Simulation summary

| Crystal | Symmetry | System | measured | Functional | Remark | Volume [Å³/atom] |
|---|---|---|---|---|---|---|
| ordered Hg0.25Cd0.75Se0.5Te0.5 | R3m | -3% biaxial strain parallel to (10-10) | - | PET-OMAD-S (machine-learned potential) | - | 30.4 |
| Co3CuAl4 | P4/mmm | uniaxial strain ε = -1.2% along [100] | - | MACE-MPA-0 (machine-learned potential) | - | 11.9 |
| H5PCl2 | Imm2 | - | - | PBEsol+D3 | - | 16.5 |
| ZnCuMo2O8 | P-1 | at 4 GPa | - | MACE-MPA-0 (machine-learned potential) | - | 11.4 |
| ZrVMo2N4 | P-1 | - | - | GGA-PBEsol | - | 10.0 |
| Pt3Ni5 | I-4m2 | - | - | r²SCAN | - | 12.5 |
| RuCo8 | I4/mmm | - | - | r²SCAN | - | 11.3 |
| Ta2Se5 | Pmmn | - | - | HSE06+D3(BJ) | - | 30.2 |
| Ba2LuWO6 | P4/mmm | uniaxial strain ε = +2% along [100] | - | MACE-MPA-0 (machine-learned potential) | - | 15.3 |
| BeRuSi | I4mm | - | - | r2SCAN0 | - | 10.9 |
| SrCuOF | P4/nmm | - | - | SevenNet-0 (machine-learned potential) | - | 14.1 |
| K2TeI6 | I4/m | - | - | GGA-PBEsol | - | 40.5 |
| Ga2O3 | P63/mmc | - | Ga2O3 (C2/m): volume = 10.44 Å³/atom (273 K, diffraction) | MACE-MPA-0+D3(BJ) (machine-learned potential) | - | 10.4 |
| Lu2AlNbO7 | Cm | +1.6% biaxial strain parallel to (001) | - | r²SCAN | - | 14.4 |
| Co4Ni | Immm | +1.6% biaxial strain parallel to (100) | - | r²SCAN | - | 11.0 |
| VCo4Ga3 | Cmmm | Cmmm configuration, 33% heteroatomic pairs | - | r²SCAN | - | 11.7 |
| TiRh | P4/mmm | - | volume = 14.60 Å³/atom (diffraction) | LDA | - | 14.1 |
| magnetite (Fe3O4) | Fd-3m | uniaxial strain ε = -1% along [110] | unstrained Fe3O4 (Fd-3m): volume = 10.57 Å³/atom (diffraction) | r²SCAN | - | 10.4 |
| ordered NaBa0.5Sr0.5BO3 | Cm | - | - | r²SCAN | - | 12.9 |
| MnFe14Co | Cmmm | +1% uniaxial strain along [100] | - | PET-OMat-S (machine-learned potential) | - | 11.4 |
| Ir3Pt5 | P4/mmm | - | - | r2SCAN-L | - | 15.3 |
| NaZnCdInS4 | P1 | P1 configuration, 80% heteroatomic pairs | - | HSE | - | 24.4 |
| Ti2VNi3 | R-3m | +2% uniaxial strain along [1-100] | - | r²SCAN | - | 13.0 |
| Ba2RuCdN | P4/mmm | - | - | HSE | - | 26.0 |
| Eu2Pd2Ag | C2/c | - | - | MACE-MPA-0 (machine-learned potential) | - | 23.9 |
| V8CrMo3 | C2/m | +1% biaxial strain in the (100) plane | - | GGA-PBEsol | - | 13.5 |
| Ir4Rh4Zn4MgAl3 | P-42m | - | - | HSE | - | 13.5 |
| Pt2GeSi2 | P63/mmc | - | - | HSE | - | 16.3 |
| NiIn5 | P4/mmm | - | - | r²SCAN | - | 22.6 |
| TiGeO4 | I-4m2 | - | - | SevenNet-l3i5+D3(BJ) (machine-learned potential) | - | 11.2 |
| ordered Al0.5Ga0.5 | R-3m | -1.5% biaxial strain parallel to (0001) | - | OFR2 | doubtful: the k-mesh, or the interpolation on it, may be too coarse | 16.1 |
| ordered Cu2Zn0.5Cd0.5SnS4 | C2 | - | - | GGA-PBEsol | - | 20.1 |